Calculated properties

## Ba2ZnTeO6 (Fm-3m)
GGA-PBEsol results
remark: doubtful
average electronic part of the relative permittivity: 5.043
n<sub>∞</sub> (orientational average): 2.246

## CaAl<sub>2</sub>HfO<sub>6</sub> (#44)
DFT-LDA results
m<sub>e</sub>*: 1.05 m0

## MgAg (#166)
DFT-LDA results
remark: doubtful: it includes the strain energy of another functional's geometry
ΔE relative to P3m1: -58.42 meV atom⁻¹

## Ba<sub>3</sub>MnTa<sub>2</sub>O<sub>9</sub> (barium manganese tantalate) (#164)
r2SCAN meta-GGA results
calculated band gap on the k-point mesh, which may exceed the true gap (0 if below 0.1 eV): 1.80 eV

## cubic CsPbF3 (Pm-3m)
PET-MAD-S 1.6+D3(BJ) (machine-learned potential) results
cell volume per atom: 22.3 Å^3/atom
experiment: volume 22.12 Å³/atom (diffraction)

## CaTiN<sub>2</sub> (#187)
GGA-PBEsol results
calculated VBM–CBM gap: 0.00 eV

## SnSiO<sub>4</sub> (#3), +1.6% biaxial strain in the (100) plane
PBE+D3(BJ) results
strain energy per atom: 1.322 meV atom⁻¹
mean biaxial stress (tension positive): 0.972 GPa

## WCrO<sub>6</sub> (#129)
GGA-PBE results
calculated VBM–CBM gap: 0.00 eV

## Ga<sub>2</sub>AlSb<sub>3</sub> (#44), -3% uniaxial strain along [100]
GGA-PBE results
calculated smallest direct gap: 0.449 eV

## ZnCdSe2 (P3m1), +1.2% biaxial strain in the (0001) plane
HSE06 hybrid DFT results
calculated smallest direct gap: 1.679 eV
experiment: unstrained ZnCdSe2 (alloy, F-43m): band gap 2.1 eV (experimental value quoted from Adachi's 2009 compilation)

## HfNbC<sub>2</sub> (#166), on the lattice of HfWC2
r2SCAN meta-GGA results
D(E) averaged from about 0.2 eV below to about 0.2 eV above E<sub>F</sub>: 0.293 states/eV per atom
average band velocity magnitude at E<sub>F</sub>: 6.916 10⁵ m/s

## BaSrCaMgGe<sub>2</sub>O<sub>8</sub> (#156), on the lattice of BaSrCaMgSi2O8
HSE06@PBE results
calculated VBM–CBM gap: 5.63 eV

## RuNiGe<sub>4</sub> (#166)
GGA-PBEsol results
cell volume per atom: 15.9 Å^3/atom

## ZrSeTe, sheet, +1.6% uniaxial strain in its plane, at right angles to a shortest lattice vector
PBE+SOC results
D(E) averaged from about 0.2 eV below to about 0.2 eV above E<sub>F</sub>: 0.247 states/eV per atom

## CuAlGeSe<sub>4</sub> (#82), +2% biaxial strain in the (100) plane
GGA-PBEsol results
cell volume per atom: 23.2 Å^3/atom

## WTeO<sub>6</sub> (#123)
GGA-PBEsol results
G<sub>H</sub>: 133.1 GPa
Young's modulus E in the Hill approximation: 332.2 GPa
Poisson's ratio (Voigt–Reuss–Hill average): 0.248
polycrystalline longitudinal elastic wave velocity v<sub>l</sub>: 7.998 km/s
polycrystalline transverse sound velocity: 4.631 km/s
Debye temperature Θ<sub>D</sub> from the average sound velocity: 640.7 K

## HfZrN<sub>2</sub> (#123), P4/mmm order with 67% unlike pairs
GGA-PBEsol results
mass density: 10.69 g/cc
mean nearest-neighbour (NN) spacing: 2.259 angstrom

## MnP-type nickel monosilicide
MACE-MPA-0 (machine-learned potential) results
cell volume per atom: 12.1 Å^3/atom
experiment: volume 12.09 Å³/atom (diffraction)

## Mg<sub>2</sub>CdZnO<sub>4</sub> (#123), -1% biaxial strain in the (110) plane
GGA-PBEsol results
softest optical mode frequency at q = 0 (negative if unstable): 115.4 cm-1

## Mo<sub>4</sub>SSe<sub>5</sub>Te<sub>2</sub> (#6)
revTPSS results
hole effective mass (harmonic mean over directions): 1.113 m0

## Zr<sub>2</sub>Sn<sub>3</sub>Se<sub>10</sub> (#12)
DFT-LDA results
remark: doubtful
D(E) averaged from about 0.4 eV below to about 0.4 eV above E<sub>F</sub>: 0.255 states/eV per atom

## pyrite-type copper disulfide, -3% uniaxial strain along [111]
r2SCAN meta-GGA results
unit-cell edge length a: 5.759 angstrom
mass density: 4.445 g/cc
mean nearest-neighbour (NN) spacing: 2.149 angstrom
shortest Cu–neighbor distance in the first coordination shell: 2.424 angstrom
longest Cu bond length in the first coordination shell: 2.460 angstrom
mean ε<sub>trans</sub>: 0.824 %
experiment: CuS2 (cubic, Pa-3): a = 5.79 Å (synthesised at high pressure); unstrained CuS2 (pyrite type, Pa-3): density 4.24 g/cm³

## η2-AlCu (#12)
DFT-LDA results
remark: doubtful: it includes the strain energy of another functional's geometry
enthalpy of formation: -0.24 eV/atom
experiment: formation enthalpy -39.9 kJ/mol (η2)

## W<sub>2</sub>MoO<sub>9</sub> (#65), -0.75% uniaxial strain along [010]
GGA-PBE results
cell volume per atom: 15.3 Å^3/atom

## SnSi2 (I-4m2)
GFN1-xTB (tight binding) results
c<sub>44</sub>: 34.63 GPa
Poisson's ratio (Voigt–Reuss–Hill average): 0.325
empirically predicted hardness H<sub>V</sub>: 4.451 GPa
polycrystalline longitudinal elastic wave velocity v<sub>l</sub>: 5.435 km/s
polycrystalline transverse sound velocity: 2.767 km/s
Debye temperature Θ<sub>D</sub> from the average sound velocity: 315.1 K

## BeCd<sub>3</sub>Zn<sub>3</sub>Se<sub>7</sub> (#160)
PET-OMAD-S (machine-learned potential) results
remark: without LO-TO splitting
maximum zone-center phonon frequency (no LO-TO splitting): 522 cm-1

## IrPdSi2 (Pmc21)
DFT-LDA results
cell volume per atom: 14.2 Å^3/atom

## W<sub>2</sub>ZrSi<sub>2</sub> (#139)
SevenNet-l3i5 (machine-learned potential) results
bulk modulus B: 169 GPa

## BaSrMg<sub>4</sub>Bi<sub>4</sub> (#164), +1.2% uniaxial strain along [1-100]
HSE06@PBE results
calculated smallest direct gap: 0.948 eV

## monoclinic indium germanate, at 3 GPa
HSE06@PBE results
calculated VBM–CBM gap: 3.60 eV
experiment: In2Ge2O7 (C2/m) at ambient pressure: band gap 4.43 eV

## CoFe (Amm2), +1.2% biaxial strain in the (100) plane
EAM (force field) results
strain energy per atom: 3.450 meV atom⁻¹
mean biaxial stress (tension positive): 3.940 GPa

## Mo<sub>4</sub>S<sub>5</sub>Se<sub>3</sub> (#156), +1% biaxial strain in the (0001) plane
PET-MAD-S 1.6+D3(BJ) (machine-learned potential) results
strain energy per atom: 2.774 meV atom⁻¹
mean biaxial stress (tension positive): 2.276 GPa